DFT results

We ran r²SCAN on Ba2ZnO2Cl2 [I4/mmm, No. 139] and found that its mean atomic volume is 20.4 A^3/atom.
We ran r²SCAN on AgMg2InTe4 [P21/m, No. 11] and found that its mean atomic volume is 30.1 A^3/atom.
When Ca3Zr2Ta2N8 [C2, No. 5] is calculated with r²SCAN, the mean atomic volume is 13.5 A^3/atom.
We ran r2SCAN+D4 on ZrTe2 [P63mc, No. 186] and found that its mean atomic volume is 32.2 A^3/atom.
When Cs2SrTa2O7 [I4/mmm, No. 139] is calculated with r²SCAN, the mean atomic volume is 16.2 A^3/atom.
We ran r²SCAN on LaPtGe2 [Immm] and found that its mean atomic volume is 20.9 A^3/atom.
We ran PBE on CrB-type SrGe [Cmcm, No. 63] and found that its mean atomic volume is 29.3 A^3/atom. In experiments on it, the volume is 28.46 Å³/atom (diffraction).
When EuCo2As2 [I4/mmm, No. 139] is calculated with r²SCAN, the mean atomic volume is 16.8 A^3/atom.
When K2CdP2O7 [C2/c, No. 15] is calculated with r²SCAN, the mean atomic volume is 13.9 A^3/atom. Experiment gives K2CdP2O7 (C2/c) a volume of 13.78 Å³/atom (diffraction).
We ran r2SCAN+rVV10 on B2AsP [Pna21, No. 33] and found that its mean atomic volume is 12.6 A^3/atom.
When Pr6Pd13Zn4 [Im-3m, No. 229] is calculated with r²SCAN, the mean atomic volume is 19.6 A^3/atom.
We ran r²SCAN on ZnSiAs2 [R3m, No. 160] and found that its mean atomic volume is 21.8 A^3/atom.
When KNa2BN2 [I4/mmm, No. 139] is calculated with r²SCAN, the mean atomic volume is 15.2 A^3/atom.
When Cs3Li2Pb2Cl13 [C2, No. 5] is calculated with r2SCAN+rVV10, the mean atomic volume is 28.4 A^3/atom.
When NbWSeS3 [Pm, No. 6] is calculated with optB86b-vdW, the mean atomic volume is 19.2 A^3/atom.
We ran r2SCAN+rVV10 on TlOCl [Pmmn] and found that its mean atomic volume is 20.9 A^3/atom.
We ran r²SCAN on Ca2GaON [P4/nmm] and found that its mean atomic volume is 15.0 A^3/atom.
We ran r2SCAN+rVV10 on Y2CuO2Cl3 [P21/m] and found that its mean atomic volume is 19.5 A^3/atom.
When NiB [Cmcm, No. 63] is calculated with r²SCAN, the mean atomic volume is 7.9 A^3/atom. In the lab, NiB (Cmcm) shows a volume of 8.02 Å³/atom (diffraction).
We ran PBE on CaYPd2 [Fm-3m] and found that its mean atomic volume is 21.7 A^3/atom.
We ran r²SCAN on Pt6Bi2P [I4/mmm, No. 139] and found that its mean atomic volume is 18.1 A^3/atom.
We ran rev-vdW-DF2 on PbGeS2 [Pmc21, No. 26] and found that its mean atomic volume is 24.0 A^3/atom.
We ran r²SCAN on Ti2IrGa8 [P4/mmm, No. 123] and found that its mean atomic volume is 15.9 A^3/atom.
We ran r2SCAN+rVV10 on YInF6 [R-3, No. 148] and found that its mean atomic volume is 15.3 A^3/atom.
When Be2GeSe4 [I-4, No. 82] is calculated with r2SCAN+rVV10, the mean atomic volume is 20.4 A^3/atom.
When LiSrAlF6 [P-31c] is calculated with r²SCAN, the mean atomic volume is 12.7 A^3/atom.
We ran r²SCAN on BaSr2PdO5 [Immm, No. 71] and found that its mean atomic volume is 15.3 A^3/atom.
When LiLu2Pt [Fm-3m, No. 225] is calculated with r²SCAN, the mean atomic volume is 20.1 A^3/atom.
When Pr2Co2Si2I [C2/c, No. 15] is calculated with r²SCAN, the mean atomic volume is 22.7 A^3/atom.
We ran r2SCAN+rVV10 on Cs2Pd6Tl3Pb7 [Pm] and found that its mean atomic volume is 26.5 A^3/atom.
We ran r²SCAN on ZrGa [I41/amd, No. 141] and found that its mean atomic volume is 19.2 A^3/atom. In experiments on it, the volume is 19.20 Å³/atom (diffraction).
When rock salt MgSe is calculated with r2SCAN+rVV10, the mean atomic volume is 20.3 A^3/atom.